As measured, unstrained Zr2Si (tetragonal, I4/mcm) has a band gap of 0 eV (metallic, no gap). We ran DFT-HSE06 on dizirconium silicide [I4/mcm] (in the unit cell of Zr2Ge) and found that its calculated electronic band gap is 0.0 eV.
When Si5C3 [R3m] (+1% [0001] uniaxial strain) is calculated with WC, the calculated electronic band gap is 0.0 eV.
When PNO [I212121] is calculated with DFT-PBEsol, the calculated electronic band gap is 5.1 eV.
When In4PbS3 [I4/mmm] is calculated with DFT-HSE06, the calculated electronic band gap is 0.0 eV.
When In4AlPAs4 [I-4m2] (in the unit cell of In4AlPSb4) is calculated with DFT-HSE06, the calculated electronic band gap is 0.0 eV.
We ran HSEsol on ordered BaS0.25Se0.75 [Pmmm] and found that its calculated electronic band gap is 2.8 eV.
When Sr6SiGeO2 [Imm2] (at 1.5 GPa) is calculated with DFT-r2SCAN, the calculated electronic band gap is 0.4 eV.
We ran DFT-PBEsol on CsRbSe2 [Pmc21] and found that its calculated electronic band gap is 1.2 eV.
We ran r2SCAN+rVV10+SOC on Pb3Hg5S6Se2 [P3m1] (in the unit cell of Cd3Hg5S6Se2) and found that its calculated electronic band gap is 0.0 eV.
When Au2AgZn4 [R-3m] (on the lattice of Au2CuZn4) is calculated with r2SCAN+SOC, the calculated electronic band gap is 0.0 eV.
We ran SCAN on CuAgGa2Se4 [I-4] and found that its calculated electronic band gap is 0.5 eV.
We ran DFT-HSE06 on Sr2MnO3 [Immm] (-0.5% [010] uniaxial strain) and found that its calculated electronic band gap is 0.0 eV.
We ran DFT-HSE06 on MnCo2Ga3 [P4/mmm] (under biaxial strain of -3.6% in the (110) plane, other dimensions fixed) and found that its calculated electronic band gap is 0.0 eV.
When Cs2Na3LiP2 [Pm] is calculated with CAM-B3LYP, the calculated electronic band gap is 3.6 eV.
We ran DFT-HSE06 on MgZn4SeS2Te2 [Cm] and found that its calculated electronic band gap is 2.2 eV.
When Ge2Si3C3 [P3m1] (+3% [11-20]/[1-100] shear strain) is calculated with DFT (LDA), the calculated electronic band gap is 0.0 eV.
We ran DFT (LDA) on Si3CO8 [C2] and found that its calculated electronic band gap is 6.0 eV.
When SrLaNaSSe2 [Cmcm] is calculated with DFT-HSE06, the calculated electronic band gap is 2.6 eV.
We ran DFT-HSE06 on AgCuZnSiTe4 [I-4] and found that its calculated electronic band gap is 1.0 eV.
We ran evGW@r2SCAN on Sb2SSeTe [P21/m] (+2% biaxial strain in the (010) plane) and found that its calculated electronic band gap is 0.6 eV.
We ran vdW-DF-cx on Pd4Cu3 [R3] and found that its calculated electronic band gap is 0.0 eV.
We ran AM05 on PtPd2 [Cmcm] (-3% [001] uniaxial strain) and found that its calculated electronic band gap is 0.0 eV.
Experimentally, unstrained BN (3-layer polytype, R3m) has an optical gap of 5.95 eV (8 K, micro-photoluminescence). When rhombohedral boron nitride (+3% [11-20] uniaxial strain, lateral dimensions fixed) is calculated with DFT-HSE06, the calculated electronic band gap is 5.2 eV.
When CsKS [R-3m] is calculated with DFT-r2SCAN, the calculated electronic band gap is 2.5 eV.
When ZnSnPAs [I212121] is calculated with HISS, the calculated electronic band gap is 1.6 eV.
When La2Ga2O2Se3S [Pmc21] is calculated with DFT-r2SCAN, the calculated electronic band gap is 2.1 eV.
We ran GW (G0W0@HSE06) on NaLa2NbO6 [R3] and found that its calculated electronic band gap is 5.9 eV.
We ran B1WC on Mg2Sn2Se3Te [Cm] (in the unit cell of Mg2Pb2Se3Te) and found that its calculated electronic band gap is 1.1 eV.
We ran DFT-HSE06 on BaMg2P2 [I4/mmm] and found that its calculated electronic band gap is 1.3 eV.
When Pb4CdS5 [I4/m] is calculated with DFT-HSE06, the calculated electronic band gap is 1.5 eV.
We ran DFT-HSE06 on hafnium monosilicide [Cmcm] and found that its calculated electronic band gap is 0.0 eV.
In the lab, BeO (wurtzite, P63mc) at ambient pressure shows a band gap of 10.5 eV (approximate value). We ran PBE0 on beryllium oxide [Pm-3n] (at 15 GPa) and found that its calculated electronic band gap is 8.1 eV.